DFT results

CuMnSrP<sub>2</sub> (P3m1)
functional: r²SCAN
magnetic moment: 0.00 μB per atom

TaAuTe<sub>3</sub> (Cmcm)
functional: PBE
formation energy per atom: -0.20 eV/atom

MnMgO<sub>3</sub> ilmenite
functional: r2SCAN+U
mass per unit volume: 4.37 g/cm3
decomposition energy (negative if stable): -5 meV per atom

Ca2CrReO6 (Fm-3m)
functional: r²SCAN
bulk modulus B: 194 GPa

TcCo3P2 (Pmn21)
functional: r2SCAN+rVV10
formation energy per atom: -0.49 eV/atom

MgF<sub>2</sub> (P-4m2)
functional: PBE
mass per unit volume: 1.02 g/cm3
decomposition energy (negative if stable): 151 meV per atom
crystal binding energy relative to isolated atoms: 4.64 eV/atom
observed: MgF2 (P42/mnm): density 3.13 g/cm³ (293 K), cohesive energy 4.91 eV per atom (heats of formation)

Cu2MgSnS4 (P-42m)
functional: HSE06
theoretical direct band gap: 1.37 eV
mass per unit volume: 3.96 g/cm3
observed: Cu2MgSnS4 (I-42m): band gap 1.6 eV

MgLa<sub>4</sub>O<sub>4</sub>Te<sub>3</sub> (R-3m)
functional: HSE06
theoretical band-gap energy: 2.06 eV

CuNi<sub>3</sub>MnLa (P6<sub>3</sub>/mmc)
functional: r²SCAN
formation energy per atom: -0.20 eV/atom

Re5MnB2 (Amm2), no spin
functional: r²SCAN
volume: 11.8 Å3/atom

NH<sub>4</sub>P (P-1)
functional: PBE+D3
magnetic moment: 0.00 μB per atom

Ti<sub>2</sub>Te<sub>2</sub>S (R-3m)
functional: r2SCAN+rVV10
mass per unit volume: 5.76 g/cm3
decomposition energy (negative if stable): 36 meV per atom
crystal binding energy relative to isolated atoms: 4.72 eV/atom
electronic DOS g(E<sub>F</sub>): 0.28 per eV per atom

CrNiO<sub>3</sub> (P2<sub>1</sub>/c)
functional: r2SCAN+rVV10
maximum local magnetic moment: 2.15 Bohr magnetons
μ<sub>0M</sub>: 0.00 T
abs(P(E<sub>F</sub>)): 0.0 %
lowest energy among non-FM spin configurations, referenced to FM: -5 meV per magnetic atom

FeWTiB<sub>2</sub> (Cmmm)
functional: r²SCAN
formation energy per atom: -0.63 eV/atom

pyrite-type SiAs<sub>2</sub> (Pa-3)
functional: r²SCAN
volume: 18.5 Å3/atom
observed: volume 18.21 Å³/atom (diffraction)

NbTaN<sub>3</sub> (Pnma)
functional: r²SCAN
magnetic moment: 0.00 μB per atom

AlZn<sub>2</sub>CsTe<sub>4</sub> (P2)
functional: r²SCAN
theoretical band-gap energy: 1.90 eV

CoKF<sub>4</sub> (Cmcm), transition: Néel
functional: r2SCAN linear response, mean field
Néel temperature in the mean-field approximation (linear response): 539 K

Ir<sub>4</sub>EuB<sub>4</sub> (P4<sub>2</sub>/n)
functional: r²SCAN
rigidity modulus: 80 GPa
elastic modulus: 215 GPa

Hg2AlF4 (I4/mmm)
functional: PBE
mass per unit volume: 7.50 g/cm3
decomposition energy (negative if stable): 90 meV per atom
crystal binding energy relative to isolated atoms: 3.47 eV/atom
electronic DOS g(E<sub>F</sub>): 0.17 per eV per atom

AgPbIrF6 (P312)
functional: HSE06
theoretical band-gap energy: 3.56 eV

IrCr<sub>3</sub>O<sub>6</sub>F<sub>2</sub> (Cmmm), transition: Curie
functional: PBE force theorem, Monte Carlo
force-theorem Curie point: 144 K

Ni<sub>6</sub>Ge<sub>2</sub>P (P-62m)
functional: PBEsol
magnetic moment: 0.00 μB per atom

CuMgGe (P4/nmm)
functional: PBE
formation energy per atom: -0.19 eV/atom